Task: estimate the MS0 result for SrFe2Se6 (space group P-31m, #162) (pressure: 0.5 GPa).
Answer: density of states within about 0.2 eV of the Fermi energy 0.391 states/eV per atom, spin polarization near the Fermi level -26.88 % and largest local magnetic moment (spin contribution) 1.945 Bohr magnetons

Q: What does v2-sregTM give for Y2PdAu3Ga4 (space group P-4m2, #115)?
A: The density of states within about 0.2 eV of the Fermi energy is 0.475 states/eV per atom.

Task: estimate the rSCAN result for Ti2AlN (space group P63/mmc) (+0.8% uniaxial strain along [0001]).
Answer: density of states within about 0.2 eV of the Fermi energy 0.455 states/eV per atom

Q: What does TASK give for manganese aluminium boride MAB phase?
A: The density of states within about 0.2 eV of the Fermi energy is 0.518 states/eV per atom, the spin polarization near the Fermi level is -51.73 % and the largest local magnetic moment (spin contribution) is 2.613 Bohr magnetons.
Experimentally, it has an ordered moment of 0.71 μB (for Mn, at 1.6 K, by neutron diffraction).

Q: What does DFT-PBEsol give for SrMgAl4 (space group F-43m)?
A: The density of states within about 0.2 eV of the Fermi energy is 0.478 states/eV per atom.

Task: estimate the DFT-PBEsol result for MAX-phase niobium gallium carbide (uniaxially strained by +2.4% along [11-20]).
Answer: density of states within about 0.2 eV of the Fermi energy 0.441 states/eV per atom, strain energy per atom 6.545 meV/atom and uniaxial normal stress (compression negative) 5.984 GPa

Q: What does GAM give for TiNiB (space group P-3m1, #164) (with the lattice vectors of TiAuB)?
A: The density of states within about 0.2 eV of the Fermi energy is 0.702 states/eV per atom.

Q: What does PBEsol+D3 give for β-elemental tin (space group I4_1/amd, #141) (uniaxially strained by +2.4% along [001])?
A: The density of states within about 0.2 eV of the Fermi energy is 0.487 states/eV per atom and the Fermi velocity averaged over the Fermi surface is 12.17 10⁵ m/s.